First-principles data

Ga$_4$SnSe$_7$ (Pc) by r²SCAN+rVV10 -> mean atomic volume 26.4 Å^3/atom; vs experimental value: volume 26.25 Å³/atom (293 K, diffraction)
scheelite-type BaMoO$_4$ (I4$_1$/a) by PBE+D3 -> mean atomic volume 16.8 Å^3/atom; vs experimental value: volume 16.67 Å³/atom (298 K, diffraction)
K$_3$B$_6$O$_{10}$Br (R3m) by GGA-PBEsol -> mean atomic volume 13.1 Å^3/atom; vs experimental value: volume 13.08 Å³/atom (293 K, diffraction)
antifluorite Rb$_2$O by RPBE -> mean atomic volume 29.4 Å^3/atom; vs experimental value: volume 25.52 Å³/atom (diffraction)
alpha-MnMoO$_4$ by SCAN -> mean atomic volume 14.0 Å^3/atom; vs experimental value: volume 14.23 Å³/atom (diffraction)
diamond cubic Si (Fd-3m) by HSE -> mean atomic volume 20.1 Å^3/atom; vs experimental value: volume 20.02 Å³/atom (298 K, diffraction)
spinel ZnSc$_2$S$_4$ by HSE -> mean atomic volume 20.7 Å^3/atom
calcite-type VBO$_3$ by r²SCAN -> mean atomic volume 9.0 Å^3/atom; vs experimental value: volume 8.64 Å³/atom (diffraction)
KH (Fm-3m) by HSE -> mean atomic volume 22.9 Å^3/atom; vs experimental value: volume 23.15 Å³/atom (diffraction)
FeB-type TiB by HSE06+D3 -> mean atomic volume 10.0 Å^3/atom; vs experimental value: volume 10.67 Å³/atom (diffraction)
AgCd2GaS4 (Pmn21) by RPBE -> mean atomic volume 25.1 Å^3/atom; vs experimental value: volume 23.30 Å³/atom (293 K, diffraction)
malayaite (CaSnSiO$_5$) by RPBE -> mean atomic volume 13.1 Å^3/atom; vs experimental value: volume 12.13 Å³/atom (300 K, diffraction)
beta-FeSe (P4/nmm) by PBE+U -> mean atomic volume 27.6 Å^3/atom; vs experimental value: volume 19.65 Å³/atom (293 K, diffraction)
TiAu$_2$ (I4/mmm) by r²SCANh -> mean atomic volume 16.8 Å^3/atom; vs experimental value: volume 16.74 Å³/atom (diffraction)
L21 Ni$_2$HfAl by PBE+D3 -> mean atomic volume 13.7 Å^3/atom
CaTi2O4-type MgCr$_2$O$_4$ by PBE+U -> mean atomic volume 9.7 Å^3/atom; vs experimental value: MgCr2O4 (Fd-3m): volume 10.32 Å³/atom (293 K, diffraction)
TiAl3-type VPt$_3$ by r²SCANh -> mean atomic volume 14.7 Å^3/atom; vs experimental value: volume 14.36 Å³/atom (diffraction)
Heusler Rh$_2$CuSn by B3LYP -> mean atomic volume 15.2 Å^3/atom; vs experimental value: volume 14.51 Å³/atom (diffraction)
PbCu2O2 (C2/c) by SCAN -> mean atomic volume 14.9 Å^3/atom; vs experimental value: volume 15.08 Å³/atom (diffraction)
orthorhombic NaBF$_4$ by r²SCAN -> mean atomic volume 11.5 Å^3/atom; vs experimental value: volume 12.11 Å³/atom (diffraction)
half-Heusler LiZnN by r²SCANh -> mean atomic volume 9.5 Å^3/atom; vs experimental value: volume 9.67 Å³/atom (diffraction)
BiCuOSe (P4/nmm) by GGA-PBE -> mean atomic volume 17.8 Å^3/atom
MnSiO$_3$ clinopyroxene by HSEsol -> mean atomic volume 11.4 Å^3/atom; vs experimental value: volume 11.39 Å³/atom (diffraction)
Hg2SO4 (P2/c) by GGA-PBEsol -> mean atomic volume 17.0 Å^3/atom; vs experimental value: volume 16.61 Å³/atom (diffraction)